Computed values

[BEEF-vdW] diyttrium carbide electride (R-3m, No. 166), -0.75% biaxial strain in the (10-10) plane: V/N = 22.7 Å³ per atom; vs experiment: unstrained Y2C (R-3m): volume 22.71 Å³/atom (diffraction)
[PBEsol] Nb2Ni5Al (Pmmm, No. 47): mean density of states in a window of roughly ±0.2 eV centred on EF = 1.202 states/eV per atom
[PET-MAD-S 1.6 (machine-learned potential)] Ga2AlSbSe3 (Cm, No. 8) (remark: without LO-TO splitting): top zone-centre optical mode = 401 1/cm
[PBEsol] TiMnAu6 (C2/m, No. 12): magnetic moment per atom = 0.54 μ_B/atom
[BEEF-vdW] Pd4CuGa (C2/m, No. 12): E_f = -0.37 eV per atom
[PBEsol] CdZn4Se3Te2 (Cm, No. 8), +1.6% biaxial strain in the (001) plane: energy difference ΔE with respect to the unstrained lattice = 3.141 meV per atom, mean in-plane normal stress in the tension-positive convention = 1.218 GPa
[SevenNet-0 (machine-learned potential)] Li2CdIn (Fm-3m): K0 = 28 GPa
[PBEsol] La3Pt2AuIn3 (P-62m, No. 189): mean density of states in a window of roughly ±0.2 eV centred on EF = 0.656 states/eV per atom